[HSE06] monoclinic Nd2Si2O7 (space group #12) (remark: 4f levels left out): calculated minimum vertical gap between the valence and conduction bands = 6.24 eV
[HSE06] rhombohedral AlIn3O6 (space group #148): calculated minimum vertical gap between the valence and conduction bands = 3.53 eV, density = 6.60 g cm⁻³, decomposition energy (negative if stable) = 26 meV atom⁻¹
[HSE06] tetragonal In2MgO4 (space group #91): calculated minimum vertical gap between the valence and conduction bands = 3.07 eV
[HSEsol] CsErHgSe3 (space group Cmcm) (remark: 4f levels left out): calculated minimum vertical gap between the valence and conduction bands = 2.29 eV, calculated SOC-corrected band gap = 2.19 eV
[r2SCAN] PtSnO4 (space group I41md): calculated minimum vertical gap between the valence and conduction bands = 1.30 eV
[HSE06] orthorhombic SnCdLi2S4 (space group #31): calculated minimum vertical gap between the valence and conduction bands = 3.07 eV, calculated SOC-corrected band gap = 3.05 eV [measured: band gap 3.26 eV (orthorhombic), band gap 3.26 eV (powder, diffuse reflectance)]
[HSE06] tetragonal Y2O2Te (space group #139): calculated minimum vertical gap between the valence and conduction bands = 3.04 eV, calculated SOC-corrected band gap = 1.62 eV, density = 5.87 g cm⁻³, decomposition energy (negative if stable) = -102 meV atom⁻¹
[r²SCANh] monoclinic InCuTeS (space group #9): calculated minimum vertical gap between the valence and conduction bands = 1.07 eV, calculated SOC-corrected band gap = 1.00 eV, density = 5.54 g cm⁻³, decomposition energy (negative if stable) = 27 meV atom⁻¹